Simulation summary

Compound & Symmetry & System & Theory & Remark & Mean atomic volume [Å³ per atom] & experimental value \\
\hline
GeZnO$_2$ & P3m1 & - & MACE-MPA-0 (machine-learned potential) & - & 14.9 & - \\
MnP-type NiSi & Pnma & - & PBE & - & 12.2 & volume = 12.10 Å³/atom (diffraction) \\
2H-WSSe & P6$_3$mc & +1% biaxial strain in the (0001) plane & GFN1-xTB (tight binding) & doubtful: it relaxed to a cell whose proportions differ from the given one's by over 8% & 18.1 & - \\
InGa3Sb4 & P-4m2 & Pmm2 order & PET-OMat-S (machine-learned potential) & - & 31.6 & - \\
TlCl & Fm-3m & - & r2SCAN+rVV10 & - & 32.2 & TlCl (Pm-3m): volume = 29.68 Å³/atom (diffraction) \\
ScTiCN & R3m & - & PBE & - & 10.9 & - \\
ordered Sn$_{1.5}$GeSi$_{0.5}$N$_4$ & Pm & -1% biaxial strain in the (001) plane & r²SCAN & - & 14.0 & - \\
Ga$_3$PAs$_2$ & Imm2 & - & SevenNet-0 (machine-learned potential) & - & 22.7 & - \\